First-principles data

1. MgPbN<sub>2</sub> (space group R-3m): DFT (PBEsol) theoretical density 8.720 g cm⁻³, avg. NN distance r<sub>NN</sub> 2.302 Å, unit-cell edge length a 3.286 Å, unit-cell parameter c 15.85 Å, mean Pb-site bond distance (CN = 6) 2.332 Å
2. InAlO<sub>2</sub> (space group R-3m): DFT (PBEsol) theoretical density 6.235 g cm⁻³, avg. NN distance r<sub>NN</sub> 2.145 Å, unit-cell edge length a 2.900 Å, unit-cell parameter c 19.07 Å, mean In-site bond distance (CN = 12) 2.832 Å
3. Ru<sub>5</sub>Rh (space group P-3m1): DFT (PBE) theoretical density 12.17 g cm⁻³, avg. NN distance r<sub>NN</sub> 2.650 Å, unit-cell edge length a 2.725 Å, unit-cell parameter c 25.82 Å, mean Rh-site bond distance (CN = 12) 2.713 Å
4. W<sub>2</sub>SSe<sub>3</sub> (space group P-3m1): r2SCAN+D3(BJ) theoretical density 8.868 g cm⁻³, avg. NN distance r<sub>NN</sub> 2.490 Å, unit-cell edge length a 3.265 Å, unit-cell parameter c 25.82 Å, mean W-site bond distance (CN = 6) 2.499 Å
5. cubic BaBiO3 (space group Fm-3m): r2SCAN meta-GGA theoretical density 7.814 g cm⁻³, avg. NN distance r<sub>NN</sub> 2.330 Å, unit-cell edge length a 8.752 Å, closest interatomic contact involving bismuth 2.122 Å [observed: a = 8.776 Å (diffraction); BaBiO3 (orthorhombic): density = 7.88 g/cm³]
6. Ba<sub>2</sub>SnAs<sub>2</sub> (space group Cmc2<sub>1</sub>): DFT (PBEsol) theoretical density 5.672 g cm⁻³, avg. NN distance r<sub>NN</sub> 2.909 Å, unit-cell edge length a 4.307 Å, unit-cell edge length b 20.93 Å, unit-cell parameter c 7.056 Å, mean Sn-site bond distance (CN = 4) 2.915 Å
7. Nb<sub>2</sub>AsP (space group Pc): r2SCAN meta-GGA theoretical density 7.231 g cm⁻³, avg. NN distance r<sub>NN</sub> 2.565 Å
8. NiCu (space group Cmmm): DFT (PBEsol) theoretical density 9.383 g cm⁻³, avg. NN distance r<sub>NN</sub> 2.417 Å, unit-cell edge length a 2.574 Å, unit-cell edge length b 4.092 Å, unit-cell parameter c 4.107 Å, closest interatomic contact involving nickel 2.417 Å
9. HfZrS<sub>4</sub> (space group P4/nbm): DFT (PBE) theoretical density 5.342 g cm⁻³, avg. NN distance r<sub>NN</sub> 2.514 Å, unit-cell edge length a 6.326 Å, unit-cell parameter c 6.182 Å, mean S-site bond distance (CN = 2) 2.590 Å
10. Zn<sub>4</sub>SbB<sub>3</sub>O<sub>10</sub> (space group Cm): DFT (PBE) theoretical density 4.456 g cm⁻³, avg. NN distance r<sub>NN</sub> 1.582 Å, unit-cell edge length a 7.994 Å, unit-cell edge length b 16.36 Å, unit-cell parameter c 3.401 Å, β (conventional cell) 105.2 deg
11. TaMoO<sub>4</sub> (space group P-42<sub>1</sub>m): DFT (PBEsol) theoretical density 8.345 g cm⁻³, avg. NN distance r<sub>NN</sub> 1.986 Å, unit-cell edge length a 4.899 Å, unit-cell parameter c 5.653 Å, mean Mo-site bond distance (CN = 6) 2.011 Å
12. wurtzite ZnSe: DFT (PBEsol) theoretical density 5.354 g cm⁻³, avg. NN distance r<sub>NN</sub> 2.440 Å, unit-cell edge length a 3.978 Å, unit-cell parameter c 6.535 Å, mean Se-site bond distance (CN = 4) 2.441 Å [observed: density = 5.266 g/cm³ (wurtzite), a = 4 Å (wurtzite, metastable phase)]
13. CsRbMnHgF<sub>6</sub> (space group P4/nmm): DFT (PBEsol) theoretical density 5.042 g cm⁻³, avg. NN distance r<sub>NN</sub> 2.196 Å, unit-cell edge length a 6.439 Å, unit-cell parameter c 9.339 Å
14. LaNi3Pb2 (space group P6/mmm): DFT (PBE) theoretical density 9.938 g cm⁻³, avg. NN distance r<sub>NN</sub> 2.780 Å, unit-cell edge length a 5.852 Å, unit-cell parameter c 4.110 Å, mean Ni-site bond distance (CN = 8) 2.793 Å
15. InAuPdBi (space group F-43m): r2SCAN meta-GGA theoretical density 12.13 g cm⁻³, avg. NN distance r<sub>NN</sub> 3.032 Å, unit-cell edge length a 7.002 Å, mean Bi-site bond distance (CN = 8) 3.032 Å
16. BaSrHfPbO<sub>6</sub> (space group F-43m): r2SCAN meta-GGA theoretical density 7.947 g cm⁻³, avg. NN distance r<sub>NN</sub> 2.244 Å, unit-cell edge length a 8.390 Å, mean Pb-site bond distance (CN = 6) 2.144 Å
17. rock-salt YTe (space group Fm-3m): DFT (PBE) theoretical density 6.126 g cm⁻³, avg. NN distance r<sub>NN</sub> 3.084 Å, unit-cell edge length a 6.169 Å, closest interatomic contact involving yttrium 3.084 Å [observed: a = 6.095 Å (NaCl type)]
18. GeTe (space group P6<sub>3</sub>mc): DFT (PBEsol) theoretical density 5.067 g cm⁻³, avg. NN distance r<sub>NN</sub> 2.798 Å, unit-cell edge length a 5.012 Å, unit-cell parameter c 6.033 Å, closest interatomic contact involving germanium 2.798 Å [observed: GeTe (R3m): density = 6.14 g/cm³]
19. SnPbCl<sub>4</sub> (space group P2/m): rev-vdW-DF2 theoretical density 4.247 g cm⁻³, avg. NN distance r<sub>NN</sub> 2.888 Å, unit-cell edge length a 5.714 Å, unit-cell edge length b 4.299 Å, unit-cell parameter c 7.445 Å, β (conventional cell) 90.00 deg
20. As<sub>4</sub>NI (space group P3m1): rev-vdW-DF2 theoretical density 5.704 g cm⁻³, avg. NN distance r<sub>NN</sub> 2.506 Å, unit-cell edge length a 3.519 Å, unit-cell parameter c 23.93 Å, mean radius of the first coordination shell around the arsenic site 2.512 Å
21. Al₂Pd₂Sm (space group I4/mmm, #139): DFT (PBE) theoretical density 6.988 g cm⁻³, avg. NN distance r<sub>NN</sub> 2.683 Å, unit-cell edge length a 4.353 Å, unit-cell parameter c 10.46 Å, mean Al-site bond distance (CN = 5) 2.554 Å
22. PdAg<sub>3</sub>Co<sub>2</sub>Sn<sub>2</sub> (space group Pm): DFT (PBE) theoretical density 9.675 g cm⁻³, avg. NN distance r<sub>NN</sub> 2.682 Å, unit-cell edge length a 4.829 Å, unit-cell edge length b 4.647 Å, unit-cell parameter c 6.006 Å, β (conventional cell) 90.22 deg
23. InGaS3 (space group R-3): DFT (PBE) theoretical density 4.506 g cm⁻³, avg. NN distance r<sub>NN</sub> 2.468 Å, unit-cell edge length a 6.415 Å, unit-cell parameter c 17.41 Å, mean S-site bond distance (CN = 4) 2.576 Å
24. Gd<sub>2</sub>AlGaO<sub>6</sub> (space group Cm): DFT (PBEsol) theoretical density 6.552 g cm⁻³, avg. NN distance r<sub>NN</sub> 1.982 Å, unit-cell edge length a 12.69 Å, unit-cell edge length b 3.181 Å, unit-cell parameter c 6.711 Å, β (conventional cell) 108.4 deg
25. CoSi<sub>2</sub> (space group P6/mmm), under 4 GPa pressure: DFT (PBEsol) theoretical density 5.374 g cm⁻³, avg. NN distance r<sub>NN</sub> 2.393 Å, closest interatomic contact involving cobalt 2.465 Å [observed: CoSi2 (CaF2 type, Fm-3m) at ambient pressure: density = 4.92 g/cm³]
26. RbC8 (space group Fddd): DFT (PBE) theoretical density 2.441 g cm⁻³, avg. NN distance r<sub>NN</sub> 1.634 Å, unit-cell edge length a 4.974 Å, unit-cell edge length b 8.615 Å, unit-cell parameter c 23.06 Å, mean Rb-site bond distance (CN = 12) 3.227 Å [observed: a = 4.94, c = 22.73 Å (KC8 type, on the paper's own axes)]
27. Ga<sub>3</sub>AlSb<sub>4</sub> (space group Cm), Cm ordering, 46% unlike pairs: DFT (PBEsol) theoretical density 5.237 g cm⁻³, avg. NN distance r<sub>NN</sub> 2.645 Å, unit-cell edge length a 14.22 Å, unit-cell edge length b 8.629 Å, unit-cell parameter c 10.32 Å, β (conventional cell) 133.6 deg
28. Ta<sub>2</sub>O<sub>5</sub> (space group I4/mmm): r2SCAN meta-GGA theoretical density 5.548 g cm⁻³, avg. NN distance r<sub>NN</sub> 1.910 Å, unit-cell edge length a 5.260 Å, unit-cell parameter c 9.560 Å, closest interatomic contact involving tantalum 1.888 Å [observed: Ta2O5 (phase not stated): density = 8.2 g/cm³ (given as specific gravity)]
29. HfSiO<sub>4</sub> (space group P-4m2): DFT (PBE) theoretical density 7.187 g cm⁻³, avg. NN distance r<sub>NN</sub> 1.872 Å, unit-cell edge length a 3.317 Å, unit-cell parameter c 5.681 Å, mean Si-site bond distance (CN = 4) 1.806 Å [observed: HfSiO4 (hafnon, zircon type, I41/amd): density = 7 g/cm³]
30. Li<sub>2</sub>PtGa (space group F-43m): DFT (PBE) theoretical density 8.214 g cm⁻³, avg. NN distance r<sub>NN</sub> 2.635 Å, unit-cell edge length a 6.085 Å, mean Pt-site bond distance (CN = 8) 2.635 Å [observed: a = 6.069 Å (diffraction)]
31. PtCu5 (space group C2/m): DFT (PBEsol) theoretical density 11.74 g cm⁻³, avg. NN distance r<sub>NN</sub> 2.513 Å, unit-cell edge length a 13.05 Å, unit-cell edge length b 2.669 Å, unit-cell parameter c 4.365 Å, β (conventional cell) 107.4 deg
32. NbSi<sub>4</sub>C<sub>5</sub> (space group P3m1): DFT (PBEsol) theoretical density 3.979 g cm⁻³, avg. NN distance r<sub>NN</sub> 1.911 Å, unit-cell edge length a 3.121 Å, unit-cell parameter c 13.12 Å, mean Nb-site bond distance (CN = 4) 2.064 Å